| compound | space group | system | lab value | method | remark | result |
|---|---|---|---|---|---|---|
| CrVCoSi | F-43m | - | - | SevenNet-0 (machine-learned potential) | without LO-TO splitting | highest zone-center phonon frequency 266 cm-1 |
| Hf2TiSe4S2 | No. 12 | - | - | rev-vdW-DF2 | doubtful: the gap is so narrow that the bands may be crossed or inverted | calculated smallest direct gap 0.141 eV |
| Sr3BSbO3 | P63/mmc | - | - | PET-OMat-S (machine-learned potential) | - | lowest optical phonon at the zone centre (negative if imaginary) 54.03 cm⁻¹; mean lattice thermal conductivity at 300 K 1.774 W/(m K); lattice thermal conductivity across the c axis at 300 K 1.793 W/(m K); lattice thermal conductivity along the c axis at 300 K 1.738 W/(m K); mean lattice thermal conductivity at 300 K with a single isotope of each element 1.797 W/(m K) |
| KRbTl2O2 | No. 8 | - | - | PBEsol | - | transverse speed of sound in a polycrystal 1.399 km/s; elastic Debye temperature 160.3 K |
| CoNiAgIr | No. 25 | uniaxial [010] strain of +0.5% | - | MS-PBEl | - | net magnetic moment 0.84 μB/atom |
| PbSn4S5 | No. 166 | - | - | MACE-MPA-0 (machine-learned potential) | - | bulk modulus 55 GPa |
| Mg5SSe4 | I4/mmm | -0.75% biaxial strain in the (001) plane | - | PBEsol | - | lowest optical phonon at the zone centre (negative if imaginary) 64.18 cm⁻¹; mean electronic relative permittivity 6.389; long-wavelength refractive index (mean over directions) 2.528; birefringence (extraordinary less ordinary index) 0.000 |
| Hf2B3C | No. 44 | lattice parameters set to Y2B3C values | - | r2SCAN | - | calculated band gap 0.00 eV |
| Zr4Nb4SiGe3 | No. 107 | - | - | r2SCAN+SOC | - | formation energy -0.78 eV/atom |
| YHBrI | P63mc | at 1 GPa | - | MACE-MPA-0+D3(BJ) (machine-learned potential) | - | volume 23.2 Å³/atom |
| Rb2MgCdAs2 | No. 115 | - | - | BEEF-vdW | doubtful | hole mass (harmonic mean over directions) 0.523 m_e |
| BaP | No. 187 | - | - | PBEsol | - | formation energy -0.98 eV/atom |
| SrZrO3 | P63/mmc | - | SrZrO3 (Pnma): volume = 13.79 Å³/atom (diffraction) | HSE06 | - | volume 14.7 Å³/atom |
| MgPtCu4 | No. 216 | - | - | PBEsol | - | Drude plasma energy (mean over directions) 5.555 eV; resistivity times mean free path, ρλ (mean over directions) 10.46 10⁻¹⁶ Ω m²; Poisson's ratio (Hill average) 0.333; longitudinal speed of sound in a polycrystal 4.758 km/s; transverse speed of sound in a polycrystal 2.379 km/s; elastic Debye temperature 338.5 K |
| BaIn2O4 | No. 227 | - | - | r2SCAN+D3(BJ) | - | static dielectric constant 10.5 |
| Zr4Fe2Pt2Bi3Sb | No. 5 | - | - | r2SCAN+rVV10 | - | formation energy -0.60 eV/atom |
| Pt5Au | No. 123 | -2.4% (001) biaxial strain | - | EAM (force field) | - | volume 15.9 Å³/atom |
| SrMn2Sb2 | P-3m1 | - | - | HSE06 | not the ground state; doubtful: it relaxed to a cell whose proportions differ from the given one's by over 8% | volume 29.6 Å³/atom |
| TaGe | Fm-3m | - | - | r2SCAN | - | density 11.79 g/cm³; mean distance to the nearest neighbour 2.614 Å; lattice constant a 5.228 Å; mean distance from the Ge site to its 6 nearest neighbours 2.614 Å |
| Cs4Rb2PAs | No. 187 | - | - | r2SCAN | - | formation energy -0.37 eV/atom |
| Au2Ag2In | No. 12 | - | - | PBEsol | without LO-TO splitting | highest zone-center phonon frequency 145 cm-1 |
| CaBi2S4 | No. 166 | - | - | rVV10 | - | volume 26.0 Å³/atom |
| InB4P4Sb | I-4 | - | - | LAK | - | calculated band gap 1.54 eV |
| NiCu2In4 | No. 166 | +1% (0001) biaxial strain | - | r2SCAN | - | strain normal to the (0001) plane -1.202 % |
| SrAgSCl | No. 129 | uniaxial [001] strain of +1.2% | - | r2SCAN | - | calculated band gap 1.64 eV |
| Hf4AlSiC2 | No. 187 | - | - | r2SCAN | - | volume 16.0 Å³/atom |
| Ag2In2SnSb | No. 115 | - | - | HSE06 | - | density of states within about 0.2 eV of the Fermi level 0.369 states/eV per atom |
| MgScCu2 | No. 225 | - | - | r2SCAN | without LO-TO splitting | highest zone-center phonon frequency 280 cm-1 |
| GeSi6C | No. 156 | - | - | r2SCAN | - | volume 18.0 Å³/atom |
| Y2ZnGa3 | No. 156 | - | - | PET-OMAD-S (machine-learned potential) | - | elastic constant C44 66.49 GPa; Poisson's ratio (Hill average) 0.232; longitudinal speed of sound in a polycrystal 4.630 km/s; transverse speed of sound in a polycrystal 2.735 km/s; elastic Debye temperature 335.3 K |
| CaMg3H4N4 | No. 3 | - | - | PBEsol | - | lattice constant a 4.769 Å; lattice constant b 4.530 Å; lattice constant c 5.785 Å; density 2.302 g/cm³; mean distance to the nearest neighbour 1.429 Å; β of the conventional cell 92.87 ° |
| Mg2STe | No. 122 | - | - | TPSS | - | calculated band gap 2.64 eV |